Q: What does TM give for MnTe (manganese telluride) [P63/mmc] (remark: not the ground state)?
A: The atomic volume is 21.8 Å³ per atom.
Measurements on MnTe (Fm-3m) find a volume of 26.73 Å³/atom (diffraction).

Q: What does SevenNet-0 (machine-learned potential) give for Mn3Al [P63/mmc] (remark: not the ground state)?
A: The atomic volume is 11.9 Å³ per atom.

Task: estimate the DFT (PBEsol) result for CdZnSeTe [R3m].
Answer: atomic volume 28.1 Å³ per atom

Q: What does DFT (r2SCAN) give for Mg4Rh2PtAu [R-3m]?
A: The atomic volume is 15.3 Å³ per atom.

Task: estimate the CHGNet 0.3.0 (machine-learned potential) result for NbNi2 [P63/mmc] (-2% biaxial strain in the (0001) plane).
Answer: atomic volume 12.9 Å³ per atom

Q: What does r²SCAN+D3(BJ) give for RuBi4I2 [I4/m]?
A: The atomic volume is 34.4 Å³ per atom.

Task: estimate the PET-OMat-S (machine-learned potential) result for KCO2H [Cmcm].
Answer: atomic volume 14.8 Å³ per atom

Task: estimate the DFT (r2SCAN) result for PdNiInSn [P4mm] (-3.6% strain applied along the [001] axis).
Answer: atomic volume 17.6 Å³ per atom

Q: What does SevenNet-l3i5 (machine-learned potential) give for MnCoPtAl [F-43m] ((110) biaxial strain, ε = -0.5%)?
A: The atomic volume is 13.3 Å³ per atom.

Q: What does HSE06+D3 give for C2H7N3O2 [P-1]?
A: The atomic volume is 7.8 Å³ per atom.
In the lab, C2H7N3O2 (P-1) shows a volume of 7.98 Å³/atom (293 K, diffraction).

Q: What does HISS give for CuNiO2 [I4122] ((100) biaxial strain, ε = +1%)?
A: The atomic volume is 10.2 Å³ per atom.

Task: estimate the PET-MAD-S 1.6 (machine-learned potential) result for Hf2WSi2Ge [Cmmm].
Answer: atomic volume 16.4 Å³ per atom